Simulation summary

Sn2CO6 (C222)
functional: HSE06@PBE
calculated smallest direct gap: 3.452 eV

HfO2S3SeZr, ultrathin sheet, ε_biax = +1% in plane
functional: HSEsol
calculated smallest direct gap: 2.438 eV

ordered In0.5Ga0.25Al0.25N (P21)
functional: PBE+D4
calculated smallest direct gap: 0.832 eV

GaAl3PSb2As (Pm)
functional: HSE06 hybrid DFT
calculated smallest direct gap: 1.417 eV

AlAs2Ga2P (I-4m2), uniaxial [100] strain of +1.5%
functional: PBE+D3(BJ)
calculated smallest direct gap: 1.226 eV

rutile TiO2 (P42/mnm), +1.2% biaxial strain in the (001) plane
functional: HSE03
calculated smallest direct gap: 3.045 eV
observed: unstrained TiO2 (rutile, P42/mnm): smallest direct gap = 3.2 eV

ordered Ge0.5Si0.5O2 (Cmmm), uniaxial [010] strain of +1%
functional: GGA-PBE
calculated smallest direct gap: 2.599 eV

NbO4Sc (P-4m2)
functional: B3LYP
calculated smallest direct gap: 3.708 eV
observed: NbO4Sc (monoclinic wolframite-type, P2/c): band gap = 4.8 eV (powder, UV-vis diffuse reflectance)